First-principles data

YSeS [Pmmm], periodic 1/1 multilayer
functional: r²SCAN-L
directionally averaged hole effective mass (harmonic mean): 0.482 m_e
median photon energy of the optical transitions: 5.113 eV

V<sub>2</sub>BiInO<sub>8</sub> [I-4], periodic 1/1 multilayer
functional: MS0
threshold energy for strong absorption (10 per micrometer): 2.586 eV
reflectance at 589 nm: 23.13 %
RI at 589 nm: 2.853
589 nm extinction coefficient: 0.000
RI at 193 nm: 2.588
193 nm extinction coefficient: 1.609

Al<sub>2</sub>PtIr [R-3m], periodic 2/2 multilayer
functional: DFT (r2SCAN)
V/N: 14.0 A^3/atom

BiMg<sub>2</sub>Ba<sub>2</sub>SbH<sub>2</sub> [P2<sub>1</sub>/m], periodic 2/2 multilayer
functional: hybrid DFT (HSE06)
mean bond length at the Bi site for 4-fold coordination: 2.951 Å
mean bond length at the Sb site for 4-fold coordination: 2.897 Å

PdPtNi6 [P-3m1], 2 + 2 superlattice
functional: DFT (r2SCAN)
V/N: 11.9 A^3/atom

Al<sub>3</sub>RuLa [Pm-3m]
functional: N12
ΔH<sub>f</sub>: -0.57 eV/atom

SrBaO<sub>2</sub> [P-3m1], periodic 2/2 multilayer
functional: B1WC
computed band gap: 3.94 eV

SiGeO<sub>4</sub> [I-4], periodic 3/3 multilayer
functional: DFT (r2SCAN)
m<sub>e</sub>*: 0.68 m_e

Fe3Co4Cu [P4/mmm]
functional: DFT (LDA)
magnetic moment per atom: 1.74 μB per atom

NbSeS [P3m1], periodic 2/2 multilayer
functional: DFT (LDA)
DOS near E<sub>F</sub> (about ±0.4 eV): 0.546 states/eV per atom

SnS [P21/m]
functional: rev-vdW-DF2
V/N: 24.2 A^3/atom
experiment: SnS (Pnma): volume 24.19 Å³/atom (diffraction)

Sr<sub>2</sub>Sb<sub>2</sub>O<sub>4</sub>BrCl [P-1], periodic 2/2 multilayer
functional: hybrid DFT (HSE06)
directionally averaged hole effective mass (harmonic mean): 1.154 m_e

NiCoSi<sub>2</sub> [Pmm2], periodic 1/1 multilayer
functional: MVS
DOS near E<sub>F</sub> (about ±0.4 eV): 0.339 states/eV per atom
spin polarization near the Fermi level: -36.05 %
largest local magnetic moment (spin contribution): 0.569 μ_B

PdCuHf<sub>2</sub> [P4mm], periodic 1/1 multilayer
functional: PET-OMAD-S (machine-learned potential)
ΔH<sub>f</sub>: -0.43 eV/atom

WTaS<sub>4</sub> [R3m], periodic 2/2 multilayer
functional: OFR2
computed band gap: 0.00 eV

Hg<sub>2</sub>Zn<sub>3</sub>MgTeSSe<sub>4</sub> [Cm], periodic 1/1 multilayer
functional: PET-OMAD-S (machine-learned potential)
bulk modulus K: 53 GPa